First-principles data

| compound | symmetry | case | theory | remark | result | experiment |
|---|---|---|---|---|---|---|
| CdI2-type MgBr2 | P-3m1 | - | PBEsol+D3 | - | elastic stiffness c33 33.57 GPa; elastic stiffness c44 9.56 GPa; VRH Poisson's ratio 0.253 | - |
| monoclinic ordered Sn₀.₅Ge₁.₅SiN₄ | Pm | uniaxial strain ε = +1.6% along [100] | DFT-PBEsol | - | ΔE vs. the undeformed cell 1.376 meV per atom; uniaxial normal stress (compression negative) 2.472 GPa | - |
| orthorhombic ordered W₀.₇₅Mo₀.₂₅S₂ | Imm2 | -1% isotropic strain within the (010) plane | GFN1-xTB (tight binding) | doubtful | effective mass of electrons 1.38 m₀ | - |
| cubic ordered BaZr₀.₅Ti₀.₅O₃ | Fm3̄m | - | DFT-PBE | without LO-TO splitting | highest-frequency Γ mode without LO–TO splitting 748 cm^-1 | - |
| Sb2Te3 | - | sheet, +3% biaxial strain in its plane | r2SCAN+D3(BJ) | - | EA 4.59 eV | - |
| beta-CuBr | P63mc | - | GFN1-xTB (tight binding) | - | elastic stiffness c33 75.88 GPa; elastic stiffness c44 9.65 GPa; VRH Poisson's ratio 0.392; isotropic aggregate VP 3.671 km s⁻¹; polycrystalline shear wave velocity 1.548 km s⁻¹; Debye temperature derived from elastic moduli 179.3 K | CuBr (F-43m): longitudinal speed of sound 3.33 km/s (single crystal, low temperature, resonant Brillouin scattering), Debye temperature 207 K (300 K) |
| orthorhombic ordered Sn₀.₇₅Si₀.₂₅O₂ | Pmmm | +1% isotropic strain within the (010) plane | rigid-ion Morse (force field) | - | ΔE vs. the undeformed cell 3.212 meV per atom; half-trace of the in-plane stress tensor (compression negative) 4.577 GPa | - |
| hexagonal ordered Ge₀.₇₅Si₀.₂₅ | P6̄m2 | uniaxial strain ε = -2% along [0001] | Tersoff (force field) | - | ΔE vs. the undeformed cell 4.448 meV per atom; uniaxial normal stress (compression negative) -3.257 GPa | - |
| orthorhombic ordered Si₀.₅Sn₀.₅ | Pmma | -3.6% isotropic strain within the (100) plane | DFT-PBEsol | - | lowest optical phonon frequency at Γ (imaginary shown as negative) 23.17 cm^-1 | - |
| tetragonal ordered RbBr₀.₅Cl₀.₅ | P4/mmm | - | optB88-vdW | - | volume 32.1 Å³ per atom | - |
| YCu2Lu | Fm-3m | - | DFT-PBE | - | bulk modulus B 75 GPa | - |
| simple cubic germanium | - | - | vdW-DF-C09 | - | mean density of states in a window of roughly ±0.4 eV centred on EF 0.469 states/eV per atom; highest zone-center phonon frequency of the computed cell 111.4 cm^-1 | - |
| trigonal SrCd₂As₂ | P3̄m1 | +1.2% isotropic strain within the (0001) plane | DFT-PBEsol | - | unit-cell edge length a 4.495 Å; c-axis lattice parameter 7.275 Å; calculated density 6.031 g cm⁻³; mean nearest-neighbour distance 2.819 Å; shortest center-to-vertex distance in the As coordination polyhedron 2.733 Å; longest As–X distance (X = first-shell neighbor) 3.162 Å | unstrained SrCd2As2 (P-3m1): a = 4.46, c = 7.42 Å |
| rhombohedral MnO (manganese(II) oxide) | R3̄m | -3% equibiaxial strain in (0001), other strain components zero | rigid-ion Morse (force field) | doubtful | ΔE vs. the undeformed cell 20.53 meV per atom; half-trace of the in-plane stress tensor (compression negative) -10.74 GPa | - |
| trigonal ordered In₀.₂₅Ga₀.₇₅Se₀.₂₅S₀.₇₅ | P3m1 | - | optB88-vdW | - | calculated minimum vertical band gap 0.806 eV | - |
| orthorhombic InCl (indium(I) chloride) | Cmcm | uniaxial strain ε = -1.2% along [010] | DFT-PBEsol | - | volume 27.4 Å³ per atom | unstrained InCl (P213): volume 29.56 Å³/atom (diffraction) |